CaCu5-type YCo5 by GGA-PBE → net magnetic moment μ 1.17 μB per atom [expt.: saturation moment per atom = 1.367 μB]
CoCrSbO6 (P42nm) by r²SCAN → net magnetic moment μ 0.22 μB per atom
LaYCr2O6 (No. 146), +2% uniaxial strain along [0001] by revPBE → net magnetic moment μ 0.00 μB per atom
LaMnSi2 (No. 63), -1% biaxial strain in the (010) plane by GGA-PBEsol → net magnetic moment μ 0.46 μB per atom [expt.: unstrained LaMnSi2 (Cmcm): saturation moment per atom = 0.45 μB (powder, 4.2 K, magnetisation extrapolated to infinite field)]
NbMoTiVO8 (Cm) by r²SCAN → net magnetic moment μ 0.26 μB per atom
Mn2STe (R-3m), +2.4% uniaxial strain along [0001] by WC → net magnetic moment μ 0.00 μB per atom
NaMnH3 (No. 221) by r²SCAN (remark: not the ground state) → net magnetic moment μ 0.00 μB per atom
La2Co2Al (P4/mbm) by GGA-PBE → net magnetic moment μ 0.05 μB per atom